DFT results

Compound	Symmetry	System	experiment	Theory	Result
indium gallium aluminum antimonide (In2GaAl3Sb6)	Pmm2, #25	-	-	r2SCAN	cell length a 4.448 angstrom; cell length b 13.35 angstrom; c 6.293 angstrom
Fe6CoPt intermetallic	P4/mmm, #123	point defect Mn_Fe (site 3 of 3), 16.7% Mn doping	-	PBEsol	cell length a 4.055 angstrom; c 5.744 angstrom; average distance from the impurity site to the 8 nearest atoms 2.535 angstrom; change in average atomic volume 0.179 %
Pb5S2Se2Te	Cm	In substituting for Pb (next to 3 S and 3 Se), 1 in 15	-	r2SCAN	cell length a 7.532 angstrom; cell length b 4.349 angstrom; c 17.87 angstrom; average distance from the impurity site to the 6 nearest atoms 2.927 angstrom; change in average atomic volume -1.073 %
RhPt5Zn6 intermetallic	P2/m, #10	-	-	r2SCAN	cell length a 4.437 angstrom; cell length b 5.773 angstrom; c 6.690 angstrom
AgCuZnGeTe4	I-4	Cd substituting for Ag, 20% Cd	-	r2SCAN	cell length a 6.163 angstrom; c 12.29 angstrom; average distance from the impurity site to the 4 nearest atoms 2.813 angstrom; change in average atomic volume 1.107 %
Ru20CuRh11Pt8 intermetallic	P3m1, #156	-	-	r2SCAN	cell length a 5.436 angstrom; c 21.76 angstrom
CoPdMnNi intermetallic	C2/m, #12	-	-	PBEsol	cell length a 4.426 angstrom; cell length b 2.553 angstrom; c 16.52 angstrom; theoretical density 9.969 g/cc; mean nearest-neighbour distance 2.461 angstrom; mean Co–neighbor distance (12 nearest neighbors) 2.492 angstrom
Mn4Co3 intermetallic	R-3, #148	-	-	r2SCAN	cell length a 10.76 angstrom; c 5.003 angstrom
NaSrVF6	P312	-	-	r2SCAN	cell length a 5.514 angstrom; c 5.073 angstrom
magnesium lanthanum arsenide (Mg2LaAs2)	P-3m1, #164	-	-	r2SCAN	cell length a 4.375 angstrom; c 7.274 angstrom; theoretical density 4.646 g/cc; mean nearest-neighbour distance 2.744 angstrom; shortest interatomic contact 2.640 angstrom
AlIn6As6Sb	Cm, #8	-	-	r2SCAN	cell length a 7.482 angstrom; cell length b 4.315 angstrom; c 24.94 angstrom
Cu5In intermetallic	P-62m, #189	-	-	r2SCAN	cell length a 4.599 angstrom; c 4.264 angstrom
CsSrBr3	R3c	-	-	PBEsol	cell length a 8.343 angstrom; c 19.95 angstrom; theoretical density 3.813 g/cc; mean nearest-neighbour distance 3.104 angstrom; shortest interatomic contact 2.982 angstrom
titanium aluminum nitride (Ti6Al2N)	P-3m1, #164	-	-	r2SCAN	cell length a 5.782 angstrom; c 4.695 angstrom
fluorite-type Sn2Pt	Fm-3m, #225	point defect Lu_Pt, 1 out of 8	-	r2SCAN	cell length a 6.559 angstrom; average distance from the impurity site to the 8 nearest atoms 2.962 angstrom; change in average atomic volume 3.654 %
calcium rhodium silver oxide (Ca2Rh3AgO8)	R3m, #160	-	-	r2SCAN	cell length a 6.264 angstrom; c 15.92 angstrom
fergusonite YNbO4	C2/c	-	a = 7.645, b = 10.999, c = 5.317 Å (structure refinement by Weitzel & Schröcke, on the paper's own axes)	r2SCAN	cell length a 7.071 angstrom; cell length b 10.98 angstrom; c 5.089 angstrom
La2IrRh3Ga4 intermetallic	C222, #21	point defect Sr_La, 1 out of 6	-	r2SCAN	cell length a 6.101 angstrom; cell length b 6.106 angstrom; c 10.13 angstrom; average distance from the impurity site to the 18 nearest atoms 3.386 angstrom; change in average atomic volume 0.332 %
zirconium titanium tin sulfide (ZrTiSnS6)	R3, #146	-	-	rVV10	cell length a 6.311 angstrom; c 17.48 angstrom; theoretical density 3.718 g/cc; mean nearest-neighbour distance 2.494 angstrom; mean layer spacing 5.827 angstrom
vanadium tungsten aluminum carbide (V3WAl2C2)	P3m1, #156	-	-	r2SCAN	cell length a 2.921 angstrom; c 13.21 angstrom
barium iron carbide (BaFe2C2)	I4/mmm, #139	point defect Mn_Fe, 1 out of 10	-	r2SCAN	cell length a 3.515 angstrom; c 11.22 angstrom; average distance from the impurity site to the 4 nearest atoms 1.895 angstrom; change in average atomic volume 0.537 %
LaPt4Ga6	P-6m2	-	-	r2SCAN	cell length a 7.372 angstrom; c 4.042 angstrom
tantalum tungsten molybdenum nitride (Ta2WMoN4)	P3m1, #156	point defect O_N (next to 6 Ta), 1 out of 16	-	r2SCAN	cell length a 2.878 angstrom; c 11.66 angstrom; average distance from the impurity site to the 6 nearest atoms 2.260 angstrom; change in average atomic volume 0.121 %
Ta3W intermetallic	P4/mmm, #123	-	-	r2SCAN	cell length a 4.615 angstrom; c 3.265 angstrom